{"compound": "orthorhombic AuScBaTe3", "space_group": "Cmcm", "method": "AK13", "hole mass (harmonic mean over directions) [m_e]": 0.400}
{"compound": "monoclinic ordered HfS0.8Se1.2", "space_group": "C2/m", "method": "r²SCAN0", "calculated band gap [eV]": 2.22, "measured": "HfS0.8Se1.2 (alloy, CdI2-type layered hexagonal, P-3m1): band gap = 1.54 eV (300 K, optical absorption)"}
{"compound": "orthorhombic Pd4Pt3Fe4Mn", "space_group": "Pmmm", "system": "cell parameters taken from MnFe4Pt3Ni4", "method": "r2SCAN", "bulk modulus [GPa]": 321}
{"compound": "BaSr3Zr4O12", "space_group": "P-42m", "method": "r2SCAN", "calculated band gap [eV]": 4.08}